Simulation summary

Ir4ZnAlB4 (C2/m), (110) surface, 8.5 Å film; PBEsol; computed energy band gap: 0.00 eV
wurtzite indium(III) nitride (10-10) (P6_3mc, No. 186), 12.3 Å thick layer; HSE06; computed energy band gap: 0.91 eV; vs measured: bulk InN (P63mc): band gap 0.7 eV (photoluminescence)
Al4AsPSb2 (Cm, No. 8); HSE06@PBE; computed energy band gap: 1.59 eV
hexagonal iron monotelluride; PBEsol; computed energy band gap: 0.00 eV
wurtzite beryllia (10-10), 4.7 Å thick layer; AM05; computed energy band gap: 5.97 eV; vs measured: bulk BeO (P63mc): band gap 10.6 eV
NaBiZrTiO6 (Cm); LAK; computed energy band gap: 3.54 eV
rhombohedral germanium monotelluride (11-20), 6.2 Å thick layer; PBEsol; computed energy band gap: 0.37 eV; vs measured: bulk GeTe (R3m): optical gap 0.5 eV
LaY (11-20) (P3m1, No. 156), 3.7 Å thick layer; PBE; computed energy band gap: 0.00 eV; vs measured: bulk LaY (phase not stated): band gap 0 eV (a metal, no gap)
ferroelectric orthorhombic hafnium dioxide (100), 5.2 Å thick layer; HSE06@PBE; computed energy band gap: 5.94 eV; vs measured: bulk HfO2 (phase not stated): band gap 5.6 eV
cubic SrSnO3 (Pm-3m); r²SCAN0; computed energy band gap: 4.32 eV; vs measured: SrSnO3 (Pnma): band gap 3.88 eV (powder, optical absorption edge)
Ni3Fe (I4/mmm, No. 139); PW91; computed energy band gap: 0.00 eV
GaAlNAs (11-20) (R3m, No. 160), 5.3 Å thick layer; LDA; computed energy band gap: 0.51 eV